Within DFT-PBEsol, Al3 As3 Ga1 P1 (Amm2) ((001) biaxial strain, ε_∥ = +3%, ε_⊥ = 0) is found to have a strain-induced change in total energy of 19.43 meV per atom and an average in-plane stress (tensile positive) of 4.447 GPa.
Al2 B1 Ga1 P4 (Pm) was studied in DFT (r2SCAN), where its mean atomic volume equals 18.0 Å3/atom.
Ir6 W1 Zr1 (P4/mmm) (using the TaWIr6 cell parameters) was studied in DFT (r2SCAN), where its average DOS within approximately ±0.2 eV of the Fermi level equals 0.332 states/eV per atom.
Ta5Pd (Cmmm) was studied in rSCAN, where its average DOS within approximately ±0.4 eV of the Fermi level equals 0.866 states/eV per atom.
WTaGe2Si2 (Cm) was studied in BEEF-vdW, where its average DOS within approximately ±0.2 eV of the Fermi level equals 0.248 states/eV per atom.
Within MS-PBEl, K2 Li1 Na1 S2 (C2) is found to have a calculated band gap of 2.74 eV.
Within DFT (r2SCAN), Br2 Li5 N1 (Immm) is found to have a formation energy from the elements of -1.20 eV atom⁻¹.
SrAsPN4 (Cc) was studied in EV93, where its mean electronic dielectric constant ε_∞ equals 4.553 and its zero-frequency electronic refractive index (directional average) equals 2.134.
Within rev-vdW-DF2, Y2Ag3 (I4/mmm) is found to have a formation energy from the elements of -0.34 eV atom⁻¹.
Within PET-OMAD-S (machine-learned potential), Pd1 Pt3 Y2 Zn2 (P3m1) is found to have a lowest q = 0 optical phonon frequency ν_opt (minus sign if imaginary) of 59.15 cm⁻¹.
Within DFT (r2SCAN), Ba2 Cu3 O5 (Cmmm) is found to have a mean atomic volume of 14.9 Å3/atom.
cubic CaGeO3 perovskite (Pm-3m) was studied in DFT-PBEsol, where its mean atomic volume equals 10.4 Å3/atom. When CaGeO3 (Pnma) is measured, the volume is 10.32 Å³/atom (diffraction).
TaNbVW (F-43m) was studied in MACE-MPA-0 (machine-learned potential), where its mean atomic volume equals 16.5 Å3/atom.
Within DFT-PBEsol, Na2ZnSiS4 (I-4) is found to have a static dielectric constant of 9.2.
Within AM05, Cu1 Zn2 (P4/nmm) is found to have an average DOS within approximately ±0.2 eV of the Fermi level of 0.214 states/eV per atom.
Within MACE-MPA-0 (machine-learned potential), Ca1 O6 Sn1 Y2 (R3) is found to have a formation energy from the elements of -3.02 eV atom⁻¹.